AlSCl [P3m1], nanosheet, 1-layer; HSE06+D3; average distance from each atom to its closest neighbor 2.144 angstrom; vertical height h between the lowest and highest atoms 3.040 angstrom; unit cell dimension a 3.623 angstrom
Pb3S2I2(110) slab [C2/m], 12.3 Å thick film; HSE06; theoretical bandgap energy 2.50 eV
Ti3SiGe5 [C2]; HISS; theoretical bandgap energy 0.00 eV
Nb3VO10 [P1]; r2SCAN; formation energy per atom -2.81 eV/atom
CoCuF6 [R-3]; HSE06 (remark: doubtful); highest spin magnetic moment among all atomic sites 3.260 Bohr magnetons
HgZn2S3(11-20) slab [P3m1], 5.8 Å thick film; PBEsol; ionisation energy 5.89 eV
DyAl2Si2 [P-3m1]; r2SCAN (remark: not the ground state); average volume per atom 20.3 A^3/atom; vs experiment: volume 19.93 Å³/atom (diffraction)
Nb4SnC2P [P-6m2], bismuth-on-tin substitution, substituted fraction x = 1/4; PBEsol; substitutional energy 0.86 eV
Sc2Ge2Se5 [Cm], neutral interstitial hydrogen, calculated in a cell of 36 atoms; HSE06; theoretical widest band gap in the vicinity of the Fermi level 1.207 eV; theoretical energy gap between occupied and unoccupied states 0.000 eV
BaCaZnAs2(110) slab [Cmc21], 4.2 Å thick film; r2SCAN (remark: doubtful: it includes the strain energy of another functional's geometry); surface formation energy 0.69 J/m^2
In4Sb3Se [I-42m], neutral indium-on-antimony antisite defect (site 1 of 2), calculated in a cell of 32 atoms; r2SCAN; electronic DOS in a window of about ±0.4 eV centered on the Fermi energy 0.202 states/eV per atom
NiPtCu12 [P-1]; HSE06; formation energy per atom -0.03 eV/atom
Rb3NbSe3Te [R3m], neutral niobium vacancy, calculated in a cell of 32 atoms; SCAN+rVV10; net magnetic moment of the simulation cell (spin only) 0.999 Bohr magnetons; highest spin magnetic moment among all atomic sites 0.241 Bohr magnetons
RbAlPH(11-20) slab [P63mc], 5.9 Å thick film; HSE06; film thickness t from the outermost nuclear positions 5.056 angstrom; minimum distance between any two atoms 1.638 angstrom
Ni3CuSn3(010) slab [Cm], 10.1 Å thick film; r²SCAN+rVV10; electronic DOS in a window of about ±0.2 eV centered on the Fermi energy 0.657 states/eV per atom
CoPt5Ni6(001) slab [Immm], 5.6 Å thick film; PBEsol; total magnetic moment per atom 0.69 μ_B/atom
Pb4CdS5 [I4/m]; TM; average electron effective mass 0.22 m0
YPd2Si2(100) slab [I4/mmm], 8.2 Å thick film; r²SCAN+SOC; work function φ 4.33 eV
BaSr2Zn(110) slab [P4/mmm], 11.2 Å thick film; SOGGA; electronic DOS in a window of about ±0.2 eV centered on the Fermi energy 1.245 states/eV per atom
HoAuPb [F-43m], (110) surface, 4.8 Å film; PBEsol+SOC; electronic DOS in a window of about ±0.2 eV centered on the Fermi energy 1.766 states/eV per atom; highest spin magnetic moment among all atomic sites 3.318 Bohr magnetons; maximum absolute m_orb over all atomic sites 3.633 Bohr magnetons
ScInS3, nanosheet; HSE12s; ionisation energy 7.21 eV
ordered BaLaSi1.5Ge0.5 [Cm]; MACE-MPA-0 (machine-learned potential); formation energy per atom -0.62 eV/atom
Ti5Ge3 [Fmmm]; vdW-DF-C09; electronic DOS in a window of about ±0.4 eV centered on the Fermi energy 1.052 states/eV per atom
WMoS4 [Pc], sheet, 1 layer; MS-PBEl; ionisation energy 5.79 eV
V2Ti2O7 [P-1], (010) surface, 5.0 Å film; r2SCAN; electron affinity (EA) 4.17 eV
NbNi2 [I4/mmm]; MACE-MPA-0 (machine-learned potential); polycrystalline shear modulus in the Voigt-Reuss-Hill approximation 73.87 GPa; VRH-averaged elastic modulus E 195.8 GPa; elastic stiffness coefficient c11 216.6 GPa; elastic stiffness coefficient c12 184.8 GPa; elastic stiffness coefficient c13 125.0 GPa; elastic stiffness coefficient c33 397.3 GPa
InVCGe [R3m], nanosheet, 4-layer stack; LDA (remark: doubtful); work function φ 4.15 eV
chalcopyrite CuGaS2 [I-42d], Ti substituting for Ga, 25% Ti; PBEsol; net magnetic moment of the simulation cell (spin only) 1 Bohr magnetons; highest spin magnetic moment among all atomic sites 0.704 Bohr magnetons
NaAg2TlSe2(11-20) slab [P-3m1], 6.7 Å thick film; r2SCAN; electron affinity (EA) 3.88 eV
ScNb2B6 [P6/mmm], (10-10) surface, 9.3 Å film; r²SCAN+D3(BJ); work function φ 4.89 eV
K3AgH4 [Imm2]; HSE06; average volume per atom 20.2 A^3/atom
WRu3Al2(110) slab [P4/mmm], 8.5 Å thick film; HSE06; work function φ 4.93 eV